First-principles data

r²SCAN+D3(BJ) predicts that HgO in P3221 (+1.5% biaxial strain in the (11-20) plane) (remark: doubtful) has a mean nearest-neighbour distance of 2.033 Å, a shortest Hg nearest-neighbour distance of 2.033 Å and a first-shell Hg bond distance (max.) of 2.035 Å. PET-MAD-S 1.6 (machine-learned potential) predicts that SiTaZr in I4/mmm ([001]–[100] shear strain: +4.5%) has a lowest ω_opt(Γ) (< 0 if imaginary) of 133.3 cm^-1. DFT-LDA predicts that open-framework Si (Si24) (uniaxially strained by +1.6% along [010]) (remark: without LO-TO splitting) has a highest-frequency Γ mode without LO–TO splitting of 522 cm^-1. Measurements on unstrained Si (diamond, Fd-3m) find a highest zone-centre phonon of 520.2 cm⁻¹ (single crystal, 298 K, Raman scattering). hybrid DFT (HSE06) gives Al2Hf2Mo3Ta in C2 a heat of formation of -0.14 eV per atom. DFT (r2SCAN) gives Ge8LiMg3 in R-3m a lowest ω_opt(Γ) (< 0 if imaginary) of 77.79 cm^-1. DFT (PBEsol) gives rock salt CTi in Fm-3m (uniaxially strained by -1% along [111]) an atomic volume of 9.8 A^3/atom. Experimentally, unstrained CTi (Fm-3m) has a volume of 10.13 Å³/atom (diffraction). DFT (PBEsol) predicts that AsAuCs2 in Cmcm (at p = 2 GPa) has a lowest ω_opt(Γ) (< 0 if imaginary) of 41.78 cm^-1. MS-B86bl gives CaSe2Sn in R-3m a hole conductivity effective mass (directional harmonic mean) of 0.305 m0.